Computed values

platinum ditelluride, nanosheet
functional: PBE+SOC
calculated band gap: 0.37 eV

AlMg (Fd-3m)
functional: rSCAN
remark: doubtful: it includes the strain energy of another functional's geometry
energy relative to the R-3m order: 14.24 meV/atom

macedonite (lead titanate)
functional: rev-vdW-DF2
hole mass (harmonic mean over directions): 0.490 m_e

rutile TiO2 (P42/mnm), -1% biaxial strain in the (001) plane
functional: GGA-PBEsol
lattice constant a: 4.552 Å
lattice constant c: 2.967 Å
density: 4.314 g/cm³
mean distance to the nearest neighbour: 1.947 Å
shortest distance from O to its first shell of neighbours: 1.947 Å
longest distance from O to its first shell of neighbours: 1.957 Å
measured: unstrained TiO2 (rutile, P42/mnm): a = 4.593, c = 2.961 Å, density = 4.24 g/cm³ (specific gravity)

aluminum nitride (F-43m), cell parameters taken from GaN
functional: PBE0
calculated smallest direct gap: 5.620 eV
measured: AlN (F-43m): smallest direct gap = 5.93 eV (film, spectroscopic ellipsometry)

Hg3SeTe2 (P3m1)
functional: GGA-PBEsol
volume: 32.7 Å³/atom

hexagonal indium nitride
functional: CHGNet 0.3.0+D3(BJ) (machine-learned potential)
volume: 15.7 Å³/atom
measured: volume = 15.39 Å³/atom (diffraction)

3R-WSe2 (R3m)
functional: GFN1-xTB (tight binding)
elastic constant C33: 67.81 GPa
elastic constant C44: 17.91 GPa